Simulation summary

AlO2Rb (space group Fd-3m) / GGA-PBEsol / cell parameter a: 8.075 Å / density ρ: 3.644 g/cm3 / avg. NN distance r_NN: 2.148 Å / smallest first-neighbour distance of aluminum: 1.748 Å / d_max from Al to its first coordination shell: 1.748 Å; vs lab value: a = 7.91 Å (diffraction)
ordered K0.5Na0.5O4I (space group R-3m) / GGA-PBEsol / cell parameter a: 5.965 Å / unit-cell parameter c: 19.89 Å / density ρ: 3.607 g/cm3 / avg. NN distance r_NN: 1.926 Å
ordered Cd0.25Zn0.75S0.75Se0.25 (space group P3m1), +1.5% (0001) biaxial strain / GGA-PBEsol / cell parameter a: 3.967 Å / unit-cell parameter c: 12.78 Å / density ρ: 4.611 g/cm3 / avg. NN distance r_NN: 2.373 Å / smallest first-neighbour distance of sulfur: 2.318 Å / d_max from S to its first coordination shell: 2.520 Å
Fe3O10P2 (space group C2/m) / GGA-PBE / cell parameter a: 13.63 Å / lattice constant b: 5.249 Å / unit-cell parameter c: 5.173 Å / density ρ: 3.720 g/cm3 / avg. NN distance r_NN: 1.655 Å / angle β between the conventional lattice vectors a and c: 110.0 degrees
Cl2FeH4O2 (space group C2/m) / GGA-PBE / cell parameter a: 8.173 Å / lattice constant b: 8.411 Å / unit-cell parameter c: 3.732 Å / density ρ: 2.201 g/cm3 / avg. NN distance r_NN: 1.372 Å / angle β between the conventional lattice vectors a and c: 106.8 degrees; vs lab value: a = 7.352, b = 8.561, c = 3.637 Å (298 K, X-ray powder diffraction, on the paper's own axes), density = 2.358 g/cm³
Ba2O6SnTi (space group Pmm2), +1% (001) biaxial strain / GGA-PBE / cell parameter a: 4.142 Å / lattice constant b: 8.229 Å / unit-cell parameter c: 4.142 Å / density ρ: 6.319 g/cm3 / avg. NN distance r_NN: 2.157 Å / smallest first-neighbour distance of barium: 2.834 Å
ordered Ba0.75Sr0.25SnO3 (space group Pmm2), under uniaxial strain of +2.4% in the [100] direction / GGA-PBEsol / cell parameter a: 5.942 Å / lattice constant b: 8.148 Å / unit-cell parameter c: 5.795 Å / density ρ: 6.904 g/cm3 / avg. NN distance r_NN: 2.187 Å / smallest first-neighbour distance of strontium: 2.597 Å
ordered In1.5Al0.5SbBi (space group Cm) / GGA-PBEsol / cell parameter a: 15.29 Å / lattice constant b: 4.607 Å / unit-cell parameter c: 8.008 Å / density ρ: 6.174 g/cm3 / avg. NN distance r_NN: 2.776 Å / angle β between the conventional lattice vectors a and c: 99.93 degrees
N5Nb2Ti3 (space group Immm), +2% (001) biaxial strain / r²SCAN / cell parameter a: 3.082 Å / lattice constant b: 4.400 Å / unit-cell parameter c: 15.14 Å / density ρ: 6.461 g/cm3 / avg. NN distance r_NN: 2.142 Å / smallest first-neighbour distance of nitrogen: 2.126 Å
ZrTe2 (space group P-3m1), +0.5% biaxial strain in the (0001) plane / PBE+D3(BJ) / cell parameter a: 3.885 Å / unit-cell parameter c: 6.502 Å / density ρ: 6.769 g/cm3 / avg. NN distance r_NN: 2.884 Å / smallest first-neighbour distance of tellurium: 2.884 Å / d_max from Te to its first coordination shell: 2.884 Å; vs lab value: unstrained ZrTe2 (CdI2 type, P-3m1): a = 3.95 Å; unstrained ZrTe2 (P-3m1): density = 6.38 g/cm³
ordered Zr0.5Ti0.5N (space group Cmmm), +1% (010) biaxial strain / r²SCAN / cell parameter a: 8.966 Å / lattice constant b: 12.44 Å / unit-cell parameter c: 3.159 Å / density ρ: 6.300 g/cm3 / avg. NN distance r_NN: 2.173 Å / smallest first-neighbour distance of titanium: 2.120 Å
Cu2NiO3 (space group P42/mmc), under uniaxial strain of -1.2% in the [110] direction / GGA-PBE / cell parameter a: 2.902 Å / unit-cell parameter c: 15.47 Å / density ρ: 5.958 g/cm3 / avg. NN distance r_NN: 1.929 Å / smallest first-neighbour distance of nickel: 1.900 Å / d_max from Ni to its first coordination shell: 1.900 Å
AlIn2N3 (space group P-3m1) / GGA-PBEsol / cell parameter a: 3.147 Å / unit-cell parameter c: 15.59 Å / density ρ: 7.416 g/cm3 / avg. NN distance r_NN: 2.215 Å
Al5PAs4 (space group I-4), -1.5% biaxial strain in the (001) plane / GGA-PBEsol / cell parameter a: 8.780 Å / unit-cell parameter c: 5.723 Å / density ρ: 3.505 g/cm3 / avg. NN distance r_NN: 2.406 Å / smallest first-neighbour distance of arsenic: 2.443 Å / d_max from As to its first coordination shell: 2.448 Å
ordered In0.5Ga0.5P0.5As0.5 (space group P3m1), under uniaxial strain of -3% in the [0001] direction / GGA-PBEsol / cell parameter a: 4.092 Å / unit-cell parameter c: 19.55 Å / density ρ: 5.104 g/cm3 / avg. NN distance r_NN: 2.433 Å / smallest first-neighbour distance of indium: 2.506 Å / d_max from In to its first coordination shell: 2.596 Å
La3Sn (space group Pm-3m) / GGA-PBEsol / cell parameter a: 4.945 Å / density ρ: 7.354 g/cm3 / avg. NN distance r_NN: 3.496 Å; vs lab value: a = 5.125 Å (diffraction)